We ran SevenNet-l3i5 (machine-learned potential) on Ag$_2$Lu$_2$Sr$_3$O$_5$Se$_2$ (I4/mmm) and found that its bulk modulus is 77 GPa.
When Al$_5$InAs$_6$ (C222) is calculated with hybrid DFT (HSE06), the bulk modulus is 73 GPa.
When TiAl$_3$ (titanium trialuminide) (P6$_3$/mmc) is calculated with DFT (PBEsol), the bulk modulus is 110 GPa. When TiAl3 (I4/mmm) is measured, the bulk modulus is 97 GPa (ultrasonic pulse echo).
We ran DFT (PBEsol) on Cu$_3$Au$_3$TiZr$_2$Hf$_3$ (Cmm2) (remark: doubtful: it relaxed to a cell whose proportions differ from the given one's by over 8%) and found that its bulk modulus is 145 GPa.
We ran GFN1-xTB (tight binding) on TlAl3P4 (P3m1) and found that its bulk modulus is 60 GPa.
When CaAl$_2$Si$_2$O$_8$ (CAS2) (P$\bar{3}$) is calculated with rigid-ion Morse (force field), the bulk modulus is 112 GPa. When CaAl2Si2O8 (anorthite, P-1) is measured, the bulk modulus is 83.4 GPa (single crystal, 298 K, pressure derivative fixed at 4, single-crystal X-ray diffraction).
When Cr$_4$MnNiSe$_8$ (F$\bar{4}$3m) is calculated with MACE-MPA-0 (machine-learned potential), the bulk modulus is 72 GPa.
When Ta2VCrCo2 (C2/m) is calculated with hybrid DFT (HSE06), the bulk modulus is 258 GPa.
When Ir$_2$TaTi$_3$ (Cmmm) is calculated with PET-OMAD-S (machine-learned potential), the bulk modulus is 196 GPa.
When HgCu2SiS2Se2 (Fmm2) is calculated with DFT (r2SCAN), the bulk modulus is 71 GPa.
When PdCa$_3$As$_4$ (Immm) is calculated with DFT (PBEsol), the bulk modulus is 58 GPa.
When Cs2LiInF6 (P-3m1) is calculated with optB88-vdW, the bulk modulus is 32 GPa.
We ran DFT (PBEsol) on NbGaPb$_2$O$_6$ (P4/mmm) and found that its bulk modulus is 179 GPa.
We ran rVV10 on TiZrHfSe$_6$ (P312) and found that its bulk modulus is 36 GPa.
We ran DFT (PBEsol) on Al$_2$Ni$_4$TiSc (P4/mmm) and found that its bulk modulus is 160 GPa.
We ran HISS on GaNaS$_2$ (I4/mcm) and found that its bulk modulus is 36 GPa.
We ran DFT (LDA) on CaGeTe$_2$ (R$\bar{3}$m) and found that its bulk modulus is 50 GPa.
When HgGeF$_6$ (R$\bar{3}$) is calculated with PBEsol+D3, the bulk modulus is 42 GPa.
We ran DFT (PBEsol) on ordered Ta$_{0.5}$Nb$_{0.5}$Mo$_2$ (P$\bar{3}$m1) and found that its bulk modulus is 252 GPa.
When SrAgTeCl (P4/nmm) is calculated with PET-OMAD-S (machine-learned potential), the bulk modulus is 38 GPa.
When Ti$_2$Hf$_2$As (P$\bar{3}$m1) is calculated with HSEsol, the bulk modulus is 118 GPa.
We ran rev-vdW-DF2 on vacancy-ordered double perovskite cesium zirconium bromide and found that its bulk modulus is 14 GPa.
When WNbTaSi$_6$ (P2) is calculated with PET-MAD-S 1.6 (machine-learned potential), the bulk modulus is 179 GPa.
When Cu$_2$AgAu (P4/mmm) is calculated with EAM (force field), the bulk modulus is 126 GPa.
We ran hybrid DFT (HSE06) on TlPtHfLi (F$\bar{4}$3m) and found that its bulk modulus is 139 GPa.
We ran DFT (PBEsol) on wurtzite BeO (P63mc) and found that its bulk modulus is 217 GPa. Experiment gives it a bulk modulus of 212 GPa.
When GaCuCa$_2$ (Fm$\bar{3}$m) is calculated with DFT (PBEsol), the bulk modulus is 43 GPa.
When Ca2MgGa3 (R-3m) is calculated with PET-MAD-S 1.6 (machine-learned potential), the bulk modulus is 44 GPa.
When NaBeAs (P-6m2) is calculated with DFT (PBEsol), the bulk modulus is 47 GPa.
When CrP2 (P63/mmc) is calculated with SOGGA11, the bulk modulus is 138 GPa.
We ran MACE-MPA-0 (machine-learned potential) on Sc8Zr2MgZn (I4/mmm) and found that its bulk modulus is 50 GPa.
When SrPb2S3 (P-3m1) is calculated with PET-MAD-S 1.6 (machine-learned potential), the bulk modulus is 54 GPa.